[DFT-PBEsol] VNb in P4/nmm: bulk modulus = 185 GPa [measured: VNb (alloy, Im-3m): bulk modulus 153.8 GPa (from elastic constants measured by in-situ neutron diffraction)]